Calculated properties

## CoPdPt (#156)
PW91 results
magnetic moment per atom: 0.87 μB per atom

## S6Sn2V (#164), +2% biaxial strain in the (0001) plane
PBE+D3(BJ) results
atomic volume: 21.0 Å^3/atom

## BCoFe (#38), +1.5% uniaxial strain along [100]
GGA-PBE results
magnetic moment per atom: 0.99 μB per atom

## C4GeSi4Sn (#44), +2% biaxial strain in the (001) plane
GGA-PBE results
longest C–neighbour distance in the first coordination sphere: 1.968 angstrom
(001) out-of-plane strain: -1.269 %

## AlBN3Y (#156)
r²SCAN results
remark: without LO-TO splitting
highest phonon wavenumber at q = 0 (without LO–TO splitting): 1068 cm^-1

## YPtSb (F-43m), -2% biaxial strain in the (001) plane
HSE results
calculated E_g^dir: 1.115 eV
experiment: unstrained YPtSb (F-43m): band gap = 0.16 eV (high-temperature resistivity)

## AgMo6S8 (#148)
PET-OMat-S (machine-learned potential) results
formation enthalpy: -0.66 eV atom⁻¹

## Ge6SiSn5 (#156), -1% biaxial strain in the (11-20) plane
MS2 results
avg. in-plane stress (+ = tension): -1.232 GPa

## CoNi3Pt2Si6 (#99), -1% biaxial strain in the (001) plane
PW91 results
average DOS within approximately ±0.4 eV of the Fermi level: 0.272 states/eV per atom

## C4GeSi3 (#156)
PET-OMat-S (machine-learned potential) results
K_0: 198 GPa

## Li2CuTlAs2 (R3m), at 10 GPa
GGA-PBEsol results
atomic volume: 16.4 Å^3/atom

## Cr2P4TaW (#38)
rev-vdW-DF2 results
atomic volume: 13.8 Å^3/atom

## GaN3Sc2 (#156)
GGA-PBE results
atomic volume: 13.6 Å^3/atom

## As3Ga4P (#25)
RPBE results
atomic volume: 24.1 Å^3/atom

## Mo3ReS7Se (#156), +2% biaxial strain in the (0001) plane
DFT-LDA results
magnetic moment per atom: 0.03 μB per atom

## Zr3CN2 (P-3m1)
PET-OMAD-S (machine-learned potential) results
atomic volume: 12.1 Å^3/atom

## Rb6InAlO6 (Cm)
SevenNet-l3i5 (machine-learned potential) results
atomic volume: 21.9 Å^3/atom

## B7ReY3 (#63), -2.4% biaxial strain in the (001) plane, other dimensions held
GGA-PBEsol results
mean nearest-neighbour (NN) spacing: 2.050 angstrom
min. B–1NN distance: 1.765 angstrom
longest B–neighbour distance in the first coordination sphere: 1.938 angstrom

## GaGe2SbTe5 (#156), +1.6% biaxial strain in the (0001) plane
GGA-PBE results
remark: doubtful
average DOS within approximately ±0.2 eV of the Fermi level: 0.224 states/eV per atom

## WC-type tungsten mononitride
GGA-PBE results
electronic density of states at the Fermi level N(E_F): 0.524 states/eV per atom
average Fermi velocity: 6.947 10⁵ m/s

## S8Sn3Ti, 2D sheet, on the lattice of ZrSn3S8
r²SCAN results
CBM depth below vacuum: 6.03 eV

## BGa2N4Sc (#8), at 5 GPa
GGA-PBE results
calculated band gap E_g: 2.22 eV

## NaYF4 (R-3m)
rVV10 results
electron effective mass m*: 0.55 m₀

## CdCs2O3Zn (#7)
GGA-PBEsol results
atomic volume: 18.4 Å^3/atom

## AlInN2 (#156), -0.5% uniaxial strain along [0001]
GGA-PBE results
calculated band gap E_g: 1.02 eV
experiment: Al0.5In0.5N (alloy, wurtzite, P63mc): optical gap = 2.56 eV (film, sputtered on sapphire, degenerate n-type 10^20-10^21 cm-3, Burstein-Moss shifted)

## BiInGa2O6 (P-3m1)
SevenNet-0+D3(BJ) (machine-learned potential) results
K_0: 160 GPa

## CsH4LiO5S (#8), +1.5% biaxial strain in the (001) plane
GGA-PBE results
total (electronic + ionic) dielectric constant: 6.7

## Zr2CN (P4/mmm), -3% uniaxial strain along [001]
DFT-LDA results
calculated band gap E_g: 0.00 eV

## CuAu-ordered InGaP2 (P-4m2), +1.5% biaxial strain in the (001) plane
RPBE results
calculated band gap E_g: 0.84 eV
experiment: InGaP2 (phase not stated): band gap = 1.83 eV (p-type)

## hcp platinum
GGA-PBEsol results
average DOS within approximately ±0.2 eV of the Fermi level: 1.767 states/eV per atom

## HgS2Se2SiZn (#81), +3% biaxial strain in the (110) plane
PBE0 results
calculated band gap E_g: 2.51 eV

## CuF6MgNi (#163)
PBE+U results
formation enthalpy: -2.61 eV atom⁻¹